Computed values

Task: estimate the PET-MAD, in a cluster expansion on structures that the potential relaxed and DFT didn't result for OsTa3 [Pm-3n] (pair: Os Ta).
Answer: fraction of antisite defects at 1000 K (ML potential cluster expansion) 0.0 % and chemical ordering energy from a cluster expansion fitted to a machine-learning potential 211 meV per atom

Task: estimate the HSEsol result for Cs2GeI2Br4 [C2/m].
Answer: net magnetization 0.00 Bohr magnetons per atom

Task: estimate the r²SCAN+rVV10 result for ordered InSb0.25As0.75 [I-42m].
Answer: V/N 29.7 A^3/atom

Experimentally, HfO2 (P21/c) has a volume of 11.53 Å³/atom (diffraction).
Q: What does r²SCAN give for hafnium oxide (HfO2) [Pnma]?
A: The V/N is 11.1 A^3/atom.

Q: What does r²SCAN give for Mn2GeTcO6 [R3] (transition: Curie)?
A: The energy of the disordered local moment (DLM) state above the ordered state is 59 meV per spin, the local magnetic moment ratio m_disordered/m_ordered is 101 % and the pressure change on spin disordering is 1.1 GPa.

Task: estimate the an optimally tuned hybrid (PBE-based) result for BiTlCs2F6 [Fm-3m].
Answer: tuned short-range Hartree–Fock exchange fraction 38.5 % and spread of the Wannier function used for tuning 0.64 Å²

Task: estimate the HSE06 result for ThGeI6 [P-31c].
Answer: calculated minimum direct band gap 2.85 eV

Q: What does HSE06 give for NaSr2OsO6 [P21/c]?
A: The calculated minimum direct band gap is 1.20 eV.

Task: estimate the r²SCAN result for IrReLi2B2 [Fdd2].
Answer: net magnetization 0.05 Bohr magnetons per atom

Task: estimate the PBE result for BeZnS2 [Pmc21].
Answer: formation energy -0.92 eV atom⁻¹

Task: estimate the PBE0 result for BiSbF6 [Cm].
Answer: calculated minimum direct band gap 7.07 eV, mass density 5.45 g cm⁻³ and energy above the lowest-energy combination of other phases 38 meV per atom

Task: estimate the PBE+U result for NbFeBr6 [C2].
Answer: mass density 3.68 g cm⁻³

Task: estimate the r²SCAN+U result for CoPbRa2O6 [I4/mmm].
Answer: net magnetization 0.00 Bohr magnetons per atom

Task: estimate the HSE06 result for Re4LiNa3O16 [P2/m].
Answer: V/N 16.5 A^3/atom

Q: What does r²SCAN+rVV10 give for TaI3Br2 [P-1]?
A: The V/N is 36.0 A^3/atom.

Task: estimate the r²SCAN+U result for Fe2ScNbO6 [P1].
Answer: net magnetization 0.00 Bohr magnetons per atom

Task: estimate the r²SCAN result for Sr4FeScO8 [P4/mmm].
Answer: net magnetization 0.29 Bohr magnetons per atom

Q: What does PBE give for LuPtAl2 [Cmcm]?
A: The formation energy is -0.97 eV atom⁻¹.

Q: What does r²SCAN+rVV10 give for Sn3Ge2Sb2Te8 [P-3m1]?
A: The formation energy is -0.16 eV atom⁻¹.

Q: What does r²SCAN+U+rVV10 give for TiFeO3Br [Pmm2]?
A: The mass density is 4.40 g cm⁻³ and the energy above the lowest-energy combination of other phases is 114 meV per atom.

Task: estimate the HSE06 result for AuCs2SF [Cmcm].
Answer: calculated minimum direct band gap 2.60 eV, mass density 4.88 g cm⁻³ and energy above the lowest-energy combination of other phases 23 meV per atom

Task: estimate the HSE06 result for InGeSe3 [P-31m].
Answer: calculated E_gap 1.22 eV

Task: estimate the r²SCAN result for CuLaSeS [P1].
Answer: V/N 21.9 A^3/atom

Task: estimate the r²SCAN result for GdCa3Si8 [P-4m2].
Answer: maximum local magnetic moment 7.05 μ_B, J_s 0.00 T, abs(P(E_F)) 0.0 % and energy change from FM to the most stable non-FM ordering -1 meV per magnetic atom